Calculated properties

Q: What does r2SCAN+rVV10 give for wittichenite-type Cu$_{3}$SbS$_{3}$?
A: The volume is 18.7 Å³ per atom.
Measurements on Cu3SbS3 (I-43m) find a volume of 19.51 Å³/atom (diffraction).

Task: estimate the an optimally tuned hybrid with spin-orbit coupling result for Zn4Se3S [P-43m].
Answer: calculated band gap 3.05 eV

Q: What does a fit to the RPA's screening (on r2SCAN's bands) give for CdS2O6F2 [P-3]?
A: The inverse range of the screening is 1.40 Å⁻¹.

Q: What does r²SCAN give for a fluorine interstitial ($\mathrm{F_{i}}$) in Ru$_{7}$B$_{3}$ [P6$_{3}$mc]?
A: The binding energy of one added F atom is -0.81 eV, the volume that one added F atom takes up is 11.5 Å³ and the change of the cell's net moment with one F atom added is 0.00 μB.